Computed values

rhombohedral Se2 Ta1 (R$\bar{3}$m), (0001) plane strained biaxially by +1%
functional: r2SCAN+D3(BJ)
volume per atom: 22.7 Å^3/atom
lab value: unstrained Se2 Ta1 (P63/mmc): volume 21.67 Å³/atom (diffraction)

trigonal Ag1 F6 K1 Zr1 (P312)
functional: SevenNet-0+D3(BJ) (machine-learned potential)
volume per atom: 18.2 Å^3/atom